According to PET-OMat-S (machine-learned potential), CsBaBr₃ in Pnma has a volume of 47.4 Å³ per atom.
At the MACE-MPA-0 (machine-learned potential) level, In₂GaBTe₆ in P6̄m2 shows a volume of 30.4 Å³ per atom.
According to SevenNet-l3i5 (machine-learned potential), MoSi2-type AlAu2 in I4/mmm has a volume of 16.9 Å³ per atom.
According to PBE, stishovite (silica) (under an applied pressure of 9 GPa) has a volume of 7.8 Å³ per atom. In experiments on SiO2 (P42/mnm) at ambient pressure, the volume is 7.77 Å³/atom (diffraction).
According to GFN1-xTB (tight binding), tetragonal silver iodide in P4/nmm (remark: doubtful: it relaxed to a cell whose proportions differ from the given one's by over 8%) has a volume of 31.4 Å³ per atom. As measured, AgI (P6mm) has a volume of 34.45 Å³/atom (diffraction).
At the MACE-MPA-0 (machine-learned potential) level, Mg₂ZnO₃ in C2/m shows a volume of 9.8 Å³ per atom.
At the PBE level, Ga₄PN₃ in P4̄3m (under an applied pressure of 5 GPa) shows a volume of 13.4 Å³ per atom.
According to r2SCAN+D3(BJ), Mg₂AsCl in P3m1 (+2.4% (0001) biaxial strain) has a volume of 23.3 Å³ per atom.
At the PBEsol level, SrBaNb2O6 in P4/mmm shows a volume of 13.5 Å³ per atom.
According to PET-MAD-S 1.6 (machine-learned potential), NbW₆ in Fmmm (ε_[100] = -3%, uniaxial) has a volume of 16.0 Å³ per atom.
At the PBEsol level, GeFe₂O₄ in Fd3̄m (spin polarisation off) shows a volume of 9.8 Å³ per atom. Measurements on GeFe2O4 (Fd-3m) find a volume of 10.63 Å³/atom (diffraction).
At the bond-order (force field) level, ZnCdTe2 in P-4m2 shows a volume of 30.6 Å³ per atom.
At the PET-OMat-S+D3(BJ) (machine-learned potential) level, rutile-type zirconia shows a volume of 12.9 Å³ per atom. Experiment gives ZrO2 (P21/c) a volume of 11.88 Å³/atom (diffraction).
According to PBE, proustite silver thioarsenite (-2.4% (0001) biaxial strain) has a volume of 22.6 Å³ per atom. Experimentally, unstrained Ag3AsS3 (R3c) has a volume of 20.85 Å³/atom (63 K, diffraction).
According to rev-vdW-DF2, rock-salt ZrN in Fm-3m has a volume of 12.0 Å³ per atom. In experiments on it, the volume is 11.99 Å³/atom (diffraction).
According to AM05, NaIn₃ in Pm3̄m has a volume of 25.1 Å³ per atom.
At the GFN1-xTB (tight binding) level, gamma-silicon nitride (under an applied pressure of 4.5 GPa) shows a volume of 8.9 Å³ per atom. When Si3N4 (P63/m) at ambient pressure is measured, the volume is 10.40 Å³/atom (295 K, diffraction).
According to GFN1-xTB (tight binding), GaAlAs2 in Pmn21 has a volume of 22.8 Å³ per atom.
At the PBEsol level, Mg₆SnS₄Te₃ in Immm (-0.5% (001) biaxial strain) shows a volume of 21.9 Å³ per atom.
At the PET-OMAD-S (machine-learned potential) level, CaCdO₂ in P4/mmm shows a volume of 13.2 Å³ per atom.
According to Tersoff (force field), zinc blende Si₀.₅Ge₀.₅ (-0.8% (001) biaxial strain) has a volume of 21.1 Å³ per atom.
According to PBEsol, alpha-silver orthovanadate (-2.25% (001) biaxial strain) has a volume of 13.7 Å³ per atom. When unstrained Ag3VO4 (C2/c) is measured, the volume is 14.55 Å³/atom (153 K, diffraction).
At the PET-OMAD-S (machine-learned potential) level, cubic mercury telluride in F4̄3m shows a volume of 34.7 Å³ per atom. As measured, it has a volume of 34.01 Å³/atom (diffraction).
According to PET-OMAD-S (machine-learned potential), ordered Zr₀.₅Ti₀.₅Si₀.₅Ge₀.₅ in Pm (under an applied pressure of 12 GPa) has a volume of 15.0 Å³ per atom.